Simulation summary

Si4O7Br2 [C2]
functional: DFT-HSE06
calculated smallest valence-to-conduction band separation at the same k-point: 6.55 eV

C-doped Mo Σ5(210) grain boundary
functional: VASP (PBEsol)
interfacial energy of the grain boundary: -0.147 J/m^2
segregation energy of the most weakly bound segregant: -2.85 eV
grain boundary excess volume per unit area: 0.389 Å

TlPb2F7 [C2/m], (001) surface
functional: r2SCAN+rVV10
surface formation energy: 0.52 J/m^2

Na2PdCl6 [R-3]
functional: HSE06+D3
average volume per atom: 22.4 Å3/atom

PdP2O6 [Pmna]
functional: r2SCAN+rVV10
E_f: -1.89 eV per atom

KBaSc(BO3)2 [R3m]
functional: DFT-PBEsol
net spin moment: 0.00 μB/atom

Lu₂Ru₂Al [Immm, no. 71]
functional: DFT-r2SCAN
average volume per atom: 19.1 Å3/atom

HfO2: the (−111) surface of monoclinic HfO2 with 3 F, 1 O and 2 H added, structure 5f5240
functional: our DFT code (PBEsol)
E_rel (start = 0): -4.15 eV

delafossite CuGaO2 [R-3m]
functional: DFT-r2SCAN
net spin moment: 0.00 μB/atom

rhombohedral BiI₃
functional: r2SCAN+rVV10
average volume per atom: 42.9 Å3/atom
expt.: volume 42.23 Å³/atom (diffraction)

YAuS₂ [P6₃/mmc, no. 194]
functional: r2SCAN+rVV10
theoretical density: 5.53 g/cc
decomposition energy (negative if stable): 77 meV atom⁻¹
cohesive energy (E_coh): 5.04 eV per atom

Si: the Si(001) surface with 4 O and 1 H added, structure b4300e
functional: our DFT code (PBEsol)
E_rel (start = 0): -6.56 eV

AcAgTe2 [P-421m]
functional: r2SCAN+rVV10
net spin moment: 0.00 μB/atom

RaSeS [Fmmm, no. 69]
functional: r2SCAN+rVV10
E_f: -1.54 eV per atom

RbScO₂ [R3̄m, no. 166]
functional: DFT-r2SCAN
average volume per atom: 14.7 Å3/atom
expt.: RbScO2 (P63/mmc): volume 14.63 Å³/atom (diffraction)

TiMo₂CN₂ [P6₃/mmc, no. 194]
functional: DFT-r2SCAN
E_f: -0.81 eV per atom

(101̄1) Ba₂Pd₃Ge surface [R3̄m, no. 166], another cut of the same face
functional: DFT-r2SCAN
surface formation energy: 0.48 J/m^2

0.5 µm of AlIn3As4, doped to 1e15 cm⁻³
functional: diode avalanche simulation with ionisation coefficients from HSE06-matched PBE bands and PBE phonons
V_(BR): 18.8 V

ordered Sc₀.₅Ga₀.₅N [Pmc2₁, no. 26]
functional: DFT-HSE06
net spin moment: 0.00 μB/atom

NbO(AsO4) [C2]
functional: r2SCAN+D4
average volume per atom: 12.5 Å3/atom

VN electrode on 2.1-nm-thick HfO₂ and 0.7-nm-thick SiO₂ with 1 Ga and 2 Zr atoms in the capping plane plus 3 oxygen-plane and 4 contact-plane vacancies
functional: our DFT code (PBE)
threshold gate voltage: 0.464 V
log₁₀ of the gate dielectric leakage: -6.15 A/cm²
number of channel carriers per unit area: 3.18 10¹²/cm²
metal gate EWF: 4.67 eV
ideal work of separation: 6.83 J/m^2

V₂MoO₈ [Cm, no. 8]
functional: DFT-r2SCAN
average volume per atom: 13.3 Å3/atom
expt.: V2MoO8 (Cmm2): volume 13.18 Å³/atom (diffraction)

ScCo₄B₄ [I4₁/acd, no. 142]
functional: DFT-r2SCAN
net spin moment: 0.25 μB/atom

Li₂Si₂O₅ [Ccc2, no. 37]
functional: DFT-r2SCAN
calculated smallest valence-to-conduction band separation at the same k-point: 6.06 eV